- CrPbO₄ (P2₁/c, #14): AM05, Reuss's bound, as under hydrostatic pressure bulk modulus 30 GPa [observed: bulk modulus 57 GPa (powder, 295 K, X-ray diffraction in a diamond cell)]